First-principles data

Ba5YO6 in C2/m / phonons alone in r2SCAN, at 300 K / electron mean free path λ at room temperature (r2SCAN, with any SOC correction) 7.5 nm / resistivity due to phonon scattering at room temperature, calculated with the r2SCAN functional and any correction for spin-orbit interaction 57.92 μΩ cm
Zr2NiGe2 in C2/m / r²SCAN / cell volume per atom 17 Å³/atom
Th2Fe17 in R-3m / r²SCAN / theoretical bandgap energy 0.0 eV
AlS in R3m / r2SCAN+D3 / dominant Raman peak position (shifts > 50 cm⁻¹) 210 cm⁻¹ / Raman efficiency of the most intense line above 50 cm⁻¹ 1582.7 10⁻⁹ per cm and steradian / total Raman dS/dΩ (non-LO modes with ω > 50 cm⁻¹) 2023.8 10⁻⁹ per cm and steradian / area fraction of the strongest peak in the Raman spectrum 78 % / ω_max(Γ) without LO-TO splitting 505 cm⁻¹
Sc2UO6 in P42/mnm / HSE / theoretical bandgap energy 3.9 eV
La3Ir2Zn3 in Cmcm / r²SCAN / magnetic moment 0.0 μB per atom
Ti3SnO8 in P2 / GGA-PBEsol / bulk modulus B 207 GPa
NiAs-type MnSb in P63/mmc, (10-11) surface / r²SCAN / surface energy γ 0.8 J/m²
Ag2HgGeSe4 in I-4 / HSE / theoretical Eg^dir 0.81 eV / theoretical band gap including spin-orbit coupling 0.71 eV
hexagonal YGaO3 in P63cm / an optimally tuned hybrid (PBE-based, with a spin-orbit correction) / offset of the lowest direct gap above the band gap, calculated with the optimally tuned hybrid 0.03 eV
Rb2Pt(CN)4 in Imma / HSE / theoretical bandgap energy 3.8 eV
LiNO3 in R-3c / r2SCAN+rVV10 / magnetic moment 0.0 μB per atom
Y3ScS6 in Pnnm / r²SCAN / bulk modulus B 85 GPa
BaGa2Sb2O7 in C2 / the Bethe-Salpeter equation for an X-ray absorption spectrum (on r2SCAN's bands) (remark: at one of O's 4 sites) / BSE absorption cross-section at the first O K-edge peak 1.68 Mb
(001) LuMg2Ir surface in Cmcm / r²SCAN / work function φ 3.2 eV
MgMo2O4 in Fd-3m, double counting: following, kelvin: 600 / r2SCAN+DMFT at 600 K, paramagnetic / paramagnetic DMFT band gap 0.0 eV
BaGe3O4 in P-62c, temperature: 300 / Boltzmann equation in the hybrid HSE06 / average κL at room temperature (HSE06, BTE) 5.74 W m⁻¹ K⁻¹ / lattice thermal conductivity along the least conductive direction at room temperature (BTE, HSE06) 2.44 W m⁻¹ K⁻¹ / anisotropy factor κ_lat(max)/κ_lat(min) at room temperature from the BTE with the HSE06 hybrid functional 5.06 / HSE06-BTE average phonon linewidth normalized by frequency at room temperature 2.57 % / ratio of coherences' conductivity κC to total lattice thermal conductivity at room temperature (Boltzmann equation, HSE06) 4.81 %
MgV4O9 in P4/n / r2SCAN+U / density 3.84 g/cm³ / energy relative to competing phases 57 meV atom⁻¹
Pt5ZnP in P4/mmm / r²SCAN / bulk modulus B 233 GPa
RbSb2Se4 in P-1 / r2SCAN+rVV10 / bulk modulus B 22 GPa
ScZrAs2 in R-3m / r²SCAN / cell volume per atom 20 Å³/atom
Nd3GaO6 in Cmc21 / r²SCAN (remark: 4f moments left out) / magnetic moment 0.0 μB per atom
TiSnO4 in I41md, non-spin-polarized / r²SCAN / cell volume per atom 11 Å³/atom
FeCrTeO6 in P42nm / r2SCAN+U (remark: without scattering by spins) / BTE-calculated LTC along the a axis at room temperature using r2SCAN+U 23.76 W m⁻¹ K⁻¹ / r2SCAN+U phonon thermal conductivity in the b direction at room temperature from the Boltzmann transport equation 23.76 W m⁻¹ K⁻¹ / r²SCAN+U Boltzmann transport lattice thermal conductivity κ_lat along [001] at room temperature 26.92 W m⁻¹ K⁻¹ / r2SCAN+U Boltzmann-transport lattice thermal conductivity κl along the highest-κ direction at room temperature 26.92 W m⁻¹ K⁻¹ / average lattice thermal conductivity of the isotopically pure crystal at room temperature (BTE, r2SCAN+U) 25.30 W m⁻¹ K⁻¹
Ca3Al2O6 in I4/mmm / r²SCAN / lattice thermal conductivity along the a axis at room temperature from the Boltzmann transport equation with r2SCAN 8.43 W m⁻¹ K⁻¹ / lattice contribution to the thermal conductivity along b at room temperature (Boltzmann transport, r2SCAN meta-GGA) 8.43 W m⁻¹ K⁻¹ / lattice thermal conductivity along [001] at room temperature obtained by solving the BTE with r2SCAN force constants 4.67 W m⁻¹ K⁻¹ / phonon MFP at 50% of cumulative κL at room temperature from the Boltzmann transport equation with r2SCAN 5.8 nm / isotopically pure average lattice thermal conductivity at room temperature (r2SCAN, BTE) 7.21 W m⁻¹ K⁻¹ / τ_4ph⁻¹/τ_tot⁻¹ for heat-carrying modes (r2SCAN-BTE, T = 300 K) 13.6 %
Mg2CdO3 in P-3m1 / HSE / theoretical bandgap energy 3.7 eV
MgBe2P2 in P-3m1 / r²SCAN / density 2.43 g/cm³ / energy relative to competing phases -81 meV atom⁻¹ / cohesive energy Ec 3.79 eV/atom
V3BO6 in Pnma / r²SCAN / G 110 GPa / modulus of elasticity 280 GPa
Y3VO6 in R-3 / HSE / theoretical Eg^dir 3.11 eV / theoretical band gap including spin-orbit coupling 3.09 eV
TlBiS2 in R-3m / r²SCAN / bulk modulus B 46 GPa [measured: bulk modulus 37.6 GPa]
Gd2SeI2 in R-3m / r2SCAN+rVV10 / phonon MFP at 50% of cumulative κL at room temperature from the Boltzmann transport equation with r2SCAN 46.3 nm / τ_4ph⁻¹/τ_tot⁻¹ for heat-carrying modes (r2SCAN-BTE, T = 300 K) 10.5 %
Na2SrAl4Si4O16 in Iba2 / HSE / theoretical bandgap energy 6.6 eV